Calculated properties

[DFT (r2SCAN)] SrMg16Al12 in I-43m: bulk modulus = 53 GPa
[DFT (r2SCAN)] Zn3BeO4 in I-42m: net magnetic moment = 0.0 μB per atom
[DFT (r2SCAN)] Rh2PrSi2 in I4/mmm: volume = 17 Å³ per atom
[DFT (r2SCAN)] AlInO3 in C2/m: bulk modulus = 163 GPa
[DFT (r2SCAN)] ordered RhGa0.5Al0.5 in Fm-3m: shear modulus = 98 GPa, Young's modulus = 256 GPa
[DFT (r2SCAN)] PtY2Si in Amm2: density = 7.46 g/cm³, energy above competing phases = 5 meV/atom, cohesive energy = 5.77 eV/atom, states at Fermi level = 0.54 per eV per atom
[r2SCAN+rVV10] GaY6Te3S2 in C2/m, neutral Ga-site vacancy (VGa), Ga-rich conditions: formation energy = 2.5 eV
[DFT (r2SCAN)] V2TbK2RbO8 in P-3m1: volume = 17 Å³ per atom [measured: volume = 17.04 Å³/atom (diffraction)]
[DFT (r2SCAN)] ZrScN2 in P4/mmm, tantalum dissolved at low concentration: heat of solution of Ta = -1.31 eV, heat of solution of Ta at saturation = 0.68 eV, change of volume by one atom of Ta = -4.1 Å³
[DFT (r2SCAN)] InRuO4 in P21/c, (21-1) surface: surface energy = 1.4 J/m²
[DFT (r2SCAN)] Ag2MgGeSe4 in I-4, neutral Ag vacancy, Ag-rich: formation energy = 0.8 eV
[DFT (r2SCAN)] alpha-Bi2O3 in P21/c: depth of the self-trapped hole's level = 1.00 eV, hole self-trapping energy = 0.26 eV
[hybrid DFT (HSE06)] In12Sb3PO28 in C2/m: volume = 12 Å³ per atom
[RPBE] delafossite platinum cobalt oxide, (01-12) surface: adsorption energy of O by RPBE = 2.02 eV, adsorption energy of Cl by RPBE = -0.19 eV, adsorption energy of O less that of Cl by RPBE = 2.21 eV
[DFT (r2SCAN)] SnPb3Te4 in P4/mmm: calculated least direct gap = 0.59 eV
[DFT (r2SCAN)] HfCs2O3 in Cmcm: calculated band gap = 4.6 eV
[DFT (r2SCAN)] KNb3O8 (potassium triniobate) in Cmcm: net magnetic moment = 0.0 μB per atom
[G0W0@r2SCAN, with the vacuum from r2SCAN] Nb2Hg2O7 in Fd-3m, (110) surface: electron affinity by G0W0 at the most stable face = 4.25 eV, ionisation energy by G0W0 at the most stable face = 6.10 eV
[DFT (r2SCAN)] IrBiBa2O6 in R-3: volume = 15 Å³ per atom
[r2SCAN+rVV10] InScS3 in P21/m: density = 3.86 g/cm³, cohesive energy = 4.68 eV/atom
[DFT (r2SCAN)] Hg3Gd in P63/mmc, (11-20) surface: surface energy = 0.7 J/m²
[DFT (r2SCAN)] theta-Al13Fe4: shear modulus = 85 GPa, Young's modulus = 207 GPa
[r2SCAN+rVV10] rocksalt lutetium monobismuthide in Fm-3m, (110) surface: surface energy = 1.0 J/m²
[DFT (r2SCAN)] MoTa3 in Immm: shear modulus = 72 GPa, Young's modulus = 194 GPa
[DFT (r2SCAN)] BeP2 (beryllium diphosphide) in C2/c: bulk modulus = 95 GPa
[r2SCAN+rVV10] LiNaTe in Pnma: formation energy = -1.2 eV per atom
[HSE06 without spin-orbit coupling, over all directions] Cu24SbP7Se16S16 in Cm, carriers: electrons: mean electron effective mass = 1.34 electron masses
[r2SCAN+rVV10] ordered CdSe0.2S0.8 in R3m: volume = 26 Å³ per atom
[r2SCAN+rVV10] SnTe3 in P4/mmm, (210) surface: surface energy = 0.3 J/m²
[DFT (r2SCAN)] Ce2O2Se (cerium oxyselenide) in P-3m1: formation energy = -3.3 eV per atom
[the study of a defect (r2SCAN, against HSE06's band edges, with one trapped carrier's self-interaction removed)] Mg3BN3 (magnesium boronitride) in P4/mmm, P interstitial defect (P_i): defect's formation energy in mid-gap, under the growth that favours it = 5.04 eV, interstitial's formation energy in mid-gap, from its element = 3.75 eV
[hybrid DFT (HSE06)] Sr3Ga8SnSe16O48 in P1: formation energy = -1.3 eV per atom